DFT results

We ran r²SCAN on TiFe6Ge4Si2 (#191) (under uniaxial strain of +3% in the [1-100] direction) and found that its computed band gap is 0.00 eV.

We ran mTASK on 2H delafossite CuAlO2 (remark: doubtful) and found that its harmonic mean of the directional hole effective masses is 4.750 m0. Experimentally, CuAlO2 (delafossite 3R, R-3m) has a hole mass of 0.9 m_e (single crystal, in the basal plane, 300 K, ARPES).

We ran LDA on ScSi2 (#191) and found that its mean atomic volume is 16.0 Å³ per atom. In the lab, ScSi2 (P6/mmm) shows a volume of 15.02 Å³/atom (diffraction).

When NbPd4Au3 (#139) is calculated with r²SCAN, the computed band gap is 0.00 eV.

When H4PbPCl3 (#146) is calculated with r²SCAN, the mean atomic volume is 20.0 Å³ per atom.

When Cd4SSe2Te (#123) is calculated with r²SCAN, the density ρ is 6.710 g cm⁻³, the nearest-neighbor distance averaged over all atoms is 2.744 Å, the a is 4.073 Å, the length of lattice vector c is 11.45 Å and the avg. NN distance at the Cd site (6 neighbors) is 2.874 Å.

We ran MACE-MPA-0 (machine-learned potential) on hafnon (HfSiO4) (-1% biaxial strain parallel to (001)) and found that its mean atomic volume is 10.8 Å³ per atom. When unstrained HfSiO4 (I41/amd) is measured, the volume is 10.73 Å³/atom (diffraction).

We ran PBEsol+D3(BJ) on CS14 (#166) (at 1.5 GPa) (remark: without LO-TO splitting) and found that its highest-frequency Γ mode without LO–TO splitting is 1520 1/cm.

We ran r2SCAN+rVV10 on CuP2MoSe6 (#5) and found that its magnetic moment per atom is 0.30 μ_B/atom.

When HfPt7 (#139) is calculated with GFN1-xTB (tight binding), the mean atomic volume is 18.2 Å³ per atom.

We ran GGA-PBEsol on Gd3SnN (Pm-3m) and found that its average DOS within approximately ±0.2 eV of the Fermi level is 0.931 states/eV per atom, its DOS spin polarization near EF is -40.41 % and its maximum local spin moment is 6.817 μB.

We ran r²SCAN on Li2Ba2AsBi (Amm2) and found that its E_form is -1.10 eV per atom.